DFT results

Compound; Symmetry; Theory; Remark; Calculated E_g [eV]; measured
Ca₂AtBr₃; R3̄m, #166; r²SCAN+rVV10; -; 4.07; -
TbRhSb; Pnma, #62; r2SCAN; 4f levels left out; 0.00; -
Li4CoFe3(PO4)4; Pm; HSE06; -; 3.41; -
Na₂TiTe₃O₁₂; C2/m, #12; HSE06; -; 3.26; -
RbNa₂BiCl₆; R3, #146; HSE06; -; 5.05; -
Cd₃ZnO₄; P4̄3m, #215; HSE06; -; 1.21; Cd3ZnO4 (alloy, Fm-3m): optical gap 2.8 eV
SrCa₂H₆; Immm, #71; r2SCAN; -; 0.79; -
VClF; C2/m, #12; HSE06; -; 4.35; -
Na3Ce2ScS6; C2/m; HSE06; -; 2.75; -
CaBi₂O₅; Pbca, #61; HSE06; -; 1.68; -
Mo2Se3S; P3m1; GW (G0W0 from r²SCAN); -; 1.17; -
Y₂Pd₃CuAl₄; P4̄m2, #115; r2SCAN; -; 0.00; -
MnTeO4; P21/c; HSE06; -; 1.51; -
BaPdO₃; R3̄m, #166; HSE06; -; 1.98; -
Ta₃TeI₇; P6₃mc, #186; HSE06; -; 1.21; -
Mg3ZnO4; Pm-3m; GW (G0W0 from r²SCAN); -; 5.11; -
RbFeF4; Pbcm; HSE06; -; 4.88; -
In₃GaO₆; Ia3̄, #206; HSE06; -; 2.75; -
YbPtGe; Pnma, #62; HSE06; -; 0.00; band gap 0 eV (a metal, no gap)
Ca₂NH; Fd3̄m, #227; HSE06; -; 2.44; -
BaCuBi; P6̄m2, #187; HSE06; -; 0.15; -
Li₃Cu₄CoO₈; C2/m, #12; HSE06; -; 0.00; -
MgAl2Si6O16; P1; HSE06; -; 6.67; -
SrCaMgAsP; Cmc2₁, #36; GW (G0W0 from r²SCAN); -; 2.25; -